Calculated properties

compound  symmetry  theory  result  experimental value
Sc5FeGe2  I4/mcm  PBEsol  cell volume per atom 18.7 Å3/atom  -
NaCuC2O4  P-1  HSE06  cell volume per atom 15.0 Å3/atom  -
CsSO3F  Ima2  the Bethe-Salpeter equation (on r2SCAN's bands)  BSE binding energy of the lowest singlet exciton 2.220 eV; energy of the first bright exciton relative to the lowest singlet exciton 1599 meV; exciton singlet–triplet splitting 243.9 meV  -
Cs2SnO3  Cmcm  r2SCAN  calculated band gap 3.25 eV  -
Cs2AgCl3  P63/mmc  r2SCAN+rVV10  formation enthalpy -1.68 eV per atom  -
Na2BaGe4  I-42m  r2SCAN  cell volume per atom 28.1 Å3/atom  -
V2Os  I4/mmm  r2SCAN+rVV10  formation enthalpy -0.42 eV per atom  -
Li2BeH4  I41/a  r2SCAN  cell volume per atom 10.3 Å3/atom  Li2BeH4 (P21/c): volume 8.76 Å³/atom (293 K, diffraction)
plumboselite (Pb3O2(SeO3))  -  r2SCAN+rVV10  density ρ 8.08 g/cc; cohesive energy (E_coh) 4.15 eV per atom  density 7.952 g/cm³ (plumboselite, orthorhombic, calculated from X-ray cell)
KFeSiO4  P63  r2SCAN+U  calculated E_g (direct) 3.45 eV  -
α-SeO2  -  diffusion Monte Carlo on cohesion (with LDA's fixed nodes)  diffusion Monte Carlo cohesive energy 3.28 eV per atom  -
Ba2Cd  I4/mmm  r2SCAN  density ρ 4.52 g/cc; cohesive energy (E_coh) 1.98 eV per atom; N(E_F) 1.05 per eV per atom  -